DFT results

ordered CsZnSb0.5P0.5 (Pmmn) by r2SCAN → mean atomic volume 32.4 Å³/atom
ordered Cu2HfSe2.5S0.5 (Pm) by PBEsol → lattice parameter a 6.285 Å, unit-cell parameter b 3.754 Å, cell length c 10.26 Å, density 7.123 g/cm^3, mean nearest-neighbour distance 2.387 Å, lattice angle β of the conventional cell 91.24 deg
rhombohedral perovskite BiAlO3 by PET-MAD-S 1.6 (machine-learned potential) → mean atomic volume 11.1 Å³/atom
C2H6Cl5TaTe (Cmc2_1), at 4 gigapascals by r2SCAN+D3(BJ) (remark: without LO-TO splitting) → highest optical phonon frequency at Γ 3214 cm⁻¹
NbVRu3Pb2 (R3m) by mBEEF → computed bandgap energy 0.33 eV
CeNiCd (P-62m) by PBEsol → density 8.736 g/cm^3, mean nearest-neighbour distance 2.767 Å, lattice parameter a 7.290 Å, cell length c 3.857 Å, average Ni-site bond length (9 nearest neighbors) 2.842 Å
Ti8Mn3Ag (P4/mmm) by HSE06 → mean atomic volume 15.2 Å³/atom
Mo2IrCo5 (Amm2) by MS-PBEl → formation energy from the elements -0.09 eV/atom
C13H17Br2N5O2Pt (P-1) by M05-2X → computed minimum direct band gap 5.994 eV
Si (Ia-3), -1.5% uniaxial strain along [110] by PBEsol → mean atomic volume 17.9 Å³/atom; vs measured: unstrained Si (Ia-3): volume 18.26 Å³/atom (diffraction)
C14H4S12 (P-1), (001) biaxial strain, ε = -3% by rVV10 (remark: doubtful: the result may have an error that comes from the set-up or the analysis) → electron effective mass 2.72 m0
CoO (F-43m), spins parallel by HSE06 → net spin moment 1.50 μ_B/atom